First-principles data

At the DFT-HSE06 level, CrMoPAs3 (No. 8) shows a V/N of 15.0 Å3/atom.
At the MACE-MPA-0+D3(BJ) (machine-learned potential) level, IrSeBr (Pmmn) (at 1 GPa) (remark: doubtful: it relaxed to a cell whose proportions differ from the given one's by over 8%) shows a V/N of 22.3 Å3/atom.
According to MEAM (force field), MnNi5 (P-62m) (-2.25% biaxial strain in the (0001) plane) has a V/N of 10.9 Å3/atom.
According to PET-MAD-S 1.6 (machine-learned potential), LaWO4 (No. 88) has a V/N of 14.3 Å3/atom.
At the r2SCAN+D3(BJ) level, SnPt4S3Se7 (No. 156) (-2.25% biaxial strain parallel to (0001)) shows a V/N of 21.1 Å3/atom.
At the DFT-PBEsol level, ordered SnS0.2Te0.8 (No. 166) (+1% biaxial strain parallel to (10-10)) shows a V/N of 29.7 Å3/atom.
According to DFT-r2SCAN, CrSn2 (No. 70) has a V/N of 19.0 Å3/atom. When CrSn2 (Fddd) is measured, the volume is 19.68 Å³/atom (diffraction).
According to PET-MAD-S 1.6 (machine-learned potential), TiSn3S4Te4 (No. 5) (+1.5% biaxial strain parallel to (100)) has a V/N of 28.1 Å3/atom.